First-principles data

Q: What does PBE+D4 give for ordered CdSe₀.₂₅S₀.₇₅ (P4̄3m)?
A: The m_h* (harmonic average over directions) is 0.241 m₀, the G_Hill is 14.85 GPa, the VRH-averaged elastic modulus E is 40.89 GPa, the alloy formation enthalpy from the F4̄3m parent compounds CdSe and CdS is 4.589 meV atom⁻¹, the polycrystalline Poisson's ratio ν (Hill average) is 0.377 and the polycrystalline longitudinal sound velocity is 3.906 km/s.

Q: What does DFT (PBE) give for IrPtSi₂ (Pmn2₁)?
A: The average DOS within approximately ±0.4 eV of the Fermi level is 0.146 states/eV per atom.

Q: What does DFT (PBEsol) give for NaKHCl (I4̄m2)?
A: The V/N is 23.1 Å³/atom.

Q: What does MACE-MPA-0 (machine-learned potential) give for Zr₃TaC₄ (Pm3̄m)?
A: The heat of formation is -0.83 eV atom⁻¹.

Task: estimate the r2SCAN+D3(BJ) result for the neutral point defect Va(Mo) (site 1 of 2) in W₂Mo₂S₇Se (P3m1) (36 atoms/cell) (remark: doubtful: the moment doesn't fit the electron count, so bands are partly filled on this k-mesh).
Answer: calculated HOMO-LUMO gap 0.000 eV

Q: What does hybrid DFT (HSE06) give for the (10-10) surface of wurtzite BP (P63mc) (11.0 Å film)?
A: The calculated lowest direct band-gap energy E_dir is 2.309 eV.
Experimentally, BP (F-43m) has a smallest direct gap of 4.25 eV (film, photo- and electroreflectance).

Q: What does PBE+rVV10L give for the (110) surface of Li2AuGa (F-43m) (6.5 Å film)?
A: The average DOS within approximately ±0.2 eV of the Fermi level is 0.419 states/eV per atom.

Q: What does PET-MAD-S 1.6 (machine-learned potential) give for VCoSi (Pnma)?
A: The V/N is 11.7 Å³/atom.
Experiment gives it a volume of 12.23 Å³/atom (293 K, diffraction).

Q: What does DFT (PBE) give for ordered W₀.₂₅Mo₀.₇₅N (P3̄m1)?
A: The average DOS within approximately ±0.4 eV of the Fermi level is 0.414 states/eV per atom.

Task: estimate the SCAN result for a neutral S vacancy in PbS (P63mc) (36-atom cell).
Answer: calculated maximum gap around the Fermi energy 0.358 eV and calculated HOMO-LUMO gap 0.276 eV
When undoped PbS (NaCl type, Fm-3m) is measured, the band gap is 0.42 eV.

Q: What does DFT (PBE) give for an Al₃BAs₄(112̄0) slab (R3m) (slab thickness = 3.8 Å)?
A: The conduction band minimum below the vacuum level is 3.66 eV.

Q: What does DFT (PBEsol) give for the (0001) surface of 4H-Cu (P63/mmc) (6.2 Å film)?
A: The film thickness measured between the outermost atomic centers is 4.073 Å.